First-principles data

orthorhombic LaMnO₃ in Imma, #74 | r2SCAN meta-GGA | largest atomic moment 3.39 μB | magnetisation 0.78 T | size of the spin polarisation at Fermi level 100 % [experimental value: LaMnO3 (Pnma): ordered moment = 3.7 μB (for Mn)]
orthorhombic AuBrHgS in Pnma, #62 | HSE06 hybrid DFT | computed band gap 2.48 eV
trigonal Hf₂LiPTe₂ in P3̄m1, #164 | r2SCAN meta-GGA | magnetic moment 0.00 μB/atom
CsVBr3 in P63/mmc | r2SCAN+rVV10 | largest atomic moment 2.49 μB | magnetisation 0.00 T | lead of parallel spins over the best other order -122.5 meV per magnetic atom [experimental value: ordered moment = 1.87 μB (CsNiCl3 type, for V, neutron diffraction)]
orthorhombic GaO₈TaTi₂ in Pmmm, #47 | r2SCAN meta-GGA | formation energy -2.95 eV/atom
cubic Cr₄CuPdS₈ in F4̄3m, #216 | r2SCAN meta-GGA | density 4.33 g/cm³ | energy above competing phases 40 meV/atom | cohesive energy 4.10 eV/atom | states at Fermi level 0.35 per eV per atom
tetragonal DyFSe in P4/nmm, #129 | r2SCAN meta-GGA | formation energy -3.20 eV/atom
triclinic BCsSe₃Sn in P1̄, #2 | r2SCAN meta-GGA | magnetic moment 0.00 μB/atom
B2 LiTl | r2SCAN meta-GGA | volume 20.5 Å³/atom [experimental value: volume = 20.27 Å³/atom (diffraction)]
MgCd2In2 in I4/mmm | r2SCAN meta-GGA | volume 22.9 Å³/atom
cubic CuLiO₂ in Fd3̄m, #227 | r2SCAN+rVV10 | computed least direct gap 1.42 eV
triclinic AuI₃Lu₂O₂ in P1̄, #2 | r2SCAN meta-GGA | volume 29.5 Å³/atom
Ni2FeOF5 in P-421m, element: Fe | r2SCAN+U+V (U and V by linear response) | largest moment of an atom by r2SCAN+U+V 3.95 μB
rhombohedral C₂Cl₃N in R3m, #160 | r2SCAN+D4 | magnetic moment 0.00 μB/atom
rhombohedral Pb₂Se₃Tl₂ in R3̄m, #166 | r2SCAN+rVV10 | computed band gap 0.12 eV
half-Heusler LiGaSn in F-43m | r2SCAN meta-GGA | density 4.98 g/cm³ | energy above competing phases 63 meV/atom | cohesive energy 2.81 eV/atom | states at Fermi level 0.03 per eV per atom
monoclinic Fe₁₁NaO₁₆ in C2, #5 | r2SCAN+U | volume 11.0 Å³/atom
orthorhombic LiS₂Sb in Pnma, #62 | HSE06 hybrid DFT | computed band gap 2.40 eV
hexagonal FeKO₃ in P6₃/mmc, #194 | r2SCAN+U | volume 13.9 Å³/atom
triclinic Fe₂(SO₄)₂(OH)·H₂O in P1, #1 | r2SCAN+U (remark: the magnetic order is undecided) | magnetic moment 0.06 μB/atom
monoclinic BLu₃O₆ in P2₁/c, #14 | r2SCAN meta-GGA | magnetic moment 0.00 μB/atom
trigonal Al₃BiO₆ in P3̄, #147 | r2SCAN+rVV10 | bulk modulus 72 GPa
orthorhombic MnHPO₄·H₂O in Ama2, #40 | r2SCAN+U+rVV10 | magnetic moment 0.00 μB/atom
triclinic As₄S₇ in P1, #1 | r2SCAN+D4 | magnetic moment 0.00 μB/atom